DFT results

WC predicts that tetragonal Hf₂Ca₃O₇ (I4/mmm, No. 139) has a hole effective mass (harmonic mean over directions) of 1.323 m_0.
r²SCAN+rVV10 gives orthorhombic AlGa₂B₂N₅ (Imm2, No. 44) (P = 4 GPa) a unit-cell edge length a of 2.870 Å, a length of lattice vector b of 14.37 Å, a lattice constant c of 4.182 Å, a density of 4.970 g/cm^3, an average nearest-neighbor distance ⟨d_NN⟩ of 1.682 Å and a shortest Al–X distance (X in the first shell) of 1.862 Å.
HSE06 hybrid DFT gives orthorhombic PdKRbBr₄ (Pmmm, No. 47) (P = 1.5 GPa) a largest K–ligand distance in the first coordination shell of 3.341 Å and a volumetric strain of -10.37 %.
PET-MAD-S 1.6 (machine-learned potential) predicts that triclinic MoCrTa₄Ti₄ (P1̄, No. 2) (biaxial ε_∥ = -2.4%, (001) plane) has a min. optical phonon freq. at Γ (imag. as negative) of 87.55 cm⁻¹.
DD-r²SCANH gives orthorhombic MgO₂ (Cmcm, No. 63) a calculated band gap of 5.9 eV. In the lab, MgO2 (Pa-3) shows an optical gap of 4.41 eV (nanostructure, UV-Vis absorption).
HSE12 gives ThCr2Si2-type SrCo2Si2 (I4/mmm) a volume per atom of 16 Å³/atom.
HISS predicts that tetragonal Hg₃BeS₄ (I4̄2m, No. 121) (biaxial ε_∥ = +1%, (001) plane) has a calculated band gap of 1.9 eV.
PET-MAD-S 1.6 (machine-learned potential) predicts that rhombohedral GaScF₆ (R3̄, No. 148) has a C44 of 45.88 GPa, a polycrystalline Poisson's ratio ν (Hill average) of 0.033, a longitudinal sound velocity v_l (polycrystalline) of 4.222 km s⁻¹, a transverse sound velocity v_t of the polycrystalline aggregate of 2.935 km s⁻¹ and an elastic-constant Debye temperature T_D of 400.6 K.
DFT (PBEsol) gives trigonal Nb₂LuK₃O₈ (P3̄m1, No. 164) a volume per atom of 17 Å³/atom.
DFT (PBEsol) predicts that orthorhombic Be₂CdSTe₂ (C222, No. 21) has a Hill shear modulus of 30.67 GPa, a VRH Young's modulus of 79.55 GPa, a polycrystalline Poisson's ratio ν (Hill average) of 0.297, a longitudinal sound velocity v_l (polycrystalline) of 4.356 km s⁻¹, a transverse sound velocity v_t of the polycrystalline aggregate of 2.341 km s⁻¹ and an elastic-constant Debye temperature T_D of 283.6 K.
TM predicts that InAlAsSb (R3m) (remark: doubtful: it includes the strain energy of another functional's geometry) has a ΔE_f of -0.1 eV/atom.
DD-RSH-CAM gives trigonal TiSi₃C₄ (P3m1, No. 156) (uniaxial strain ε = +1.6% along [0001]) a calculated smallest direct gap of 2.169 eV.